[WC] (11-20) PtAu surface [No. 187], film thickness 9.7 Å (remark: doubtful: it includes the strain energy of another functional's geometry): surface energy = 1.62 J/m2
[MACE-MPA-0 (machine-learned potential)] Ge7Si5 [No. 156]: bulk modulus = 79 GPa
[PET-OMat-S (machine-learned potential)] BaSi [No. 63]: formation energy = -0.43 eV/atom [measured: formation enthalpy = -100 kJ/mol (give or take 0.03, by Knudsen effusion)]
[PET-OMAD-S (machine-learned potential)] Zn4SO3 [No. 221] (remark: doubtful: the cell and its end members may not have kept one structure): energy of mixing from ZnO and ZnS in the Fm-3m structure = 189.0 meV/atom
[r2SCAN meta-GGA] (110) B3 AlP surface, film thickness 5.8 Å: ionization potential = 5.79 eV
[DFT (PBEsol)] CaPbSn2 [No. 10], V_Sn× center (site 1 of 4), supercell size: 24 atoms (remark: doubtful): density of states within about 0.4 eV of the Fermi level = 0.491 states/eV per atom
[DFT (PBE)] (010) MoGeSi surface [No. 11], film thickness 3.4 Å: work function = 4.51 eV
[rVV10] 1T-Sc2CCl2 [P-3m1], sheet, 1 layer: ionization potential = 6.08 eV
[DFT (PBE)] HfTi2N3 [I4/mmm], (110) surface, 8.7 Å film: work function = 2.49 eV
[DFT (PBEsol)] Mg5ZnO6 [No. 65], Bi_Mg center (site 2 of 3), 1 in every 10 substituted: calculated widest gap near the Fermi level = 1.908 eV, calculated gap between filled and empty levels = 0.000 eV
[optB88-vdW] Si [No. 63], H_i× center, biaxially strained by +1% in the (11-20) plane, supercell of 32 atoms, pure-element chemical potentials (remark: doubtful: it includes the strain energy of another functional's geometry): formation energy = 1.60 eV
[HSE06 hybrid DFT] ordered WS1.5Se0.5 [No. 156], ε_biaxial = +1%, strain plane (0001): calculated widest gap near the Fermi level = 1.355 eV, calculated gap between filled and empty levels = 1.355 eV
[r2SCAN meta-GGA] TiGeSi, (010) thin film, ~9 Å thick, indexed on the ordered crystal's axes, outermost Ge replaced by C: density of states within about 0.2 eV of the Fermi level = 0.493 states/eV per atom
[DFT-LDA] ordered Zn0.5Cd0.5Ge0.5Si0.5O3 [No. 146]: volume = 9.9 Å³/atom
[revTPSS] ZrTi2VC4 [No. 47]: density of states within about 0.4 eV of the Fermi level = 0.314 states/eV per atom
[r2SCAN meta-GGA] ordered Cd0.2Zn0.8Te0.1S0.5Se0.4 [No. 6] (remark: doubtful: it includes the strain energy of another functional's geometry): formation energy = -0.81 eV/atom